When B2 cobalt aluminide is calculated with r2SCAN, the electrical resistivity at 300 K is 3.5 micro-ohm cm. Measurements on it find a resistivity of 16.6 μΩ cm. When W in Im-3m is calculated with r2SCAN, the electrical resistivity at 300 K is 5.1 micro-ohm cm. As measured, it has a resistivity of 5.5 μΩ cm (bulk value). We ran PBEsol on NaTl-type LiGa (remark: doubtful) and found that its electrical resistivity at 300 K is 36.4 micro-ohm cm. When zirconium carbide in Fm-3m, cubic (same cell size and shape as TiC) is calculated with PBEsol, the electrical resistivity at 300 K is 5.0 micro-ohm cm. Measurements on unstrained ZrC (cubic (A1), Fm-3m) find a resistivity of 42 μΩ cm. We ran PBEsol on L12 YIn3 and found that its electrical resistivity at 300 K is 12.6 micro-ohm cm. As measured, it has a resistivity of 8 μΩ cm (single crystal, 295 K, four-wire resistance). We ran PBEsol on Rh3Pt in P-6m2, hexagonal and found that its electrical resistivity at 300 K is 12.1 micro-ohm cm. When hcp magnesium in P63/mmc, hexagonal ((0001) biaxial strain, ε∥ = +1.5%, ε⊥ = 0) is calculated with PBEsol, the electrical resistivity at 300 K is 4.1 micro-ohm cm. Experimentally, unstrained Mg (HCP, P63/mmc) has a resistivity of 4.5 μΩ cm (298 K). We ran PBEsol on B2 ScRu in Pm-3m (+1% biaxial strain in the (001) plane) (remark: doubtful: the k-mesh, or the interpolation on it, may be too coarse) and found that its electrical resistivity at 300 K is 8.5 micro-ohm cm.